DFT results

formula; space group; case; functional; result; measured
C15 HfNi₂; No. 227; -; r²SCAN+rVV10; volume per atom 13.3 Å³ per atom; volume = 13.72 Å³/atom (diffraction)
As2 Ga1 In1; No. 8; (001) in-plane biaxial strain of +1.5%, no out-of-plane cell relaxation; HISS; calculated band gap 0.91 eV; Ga0.5In0.5As (alloy, F-43m): band gap = 0.72 eV (polycrystal, 300 K, direct, n = 5e16 to 2.5e18 cm-3, photoconductivity)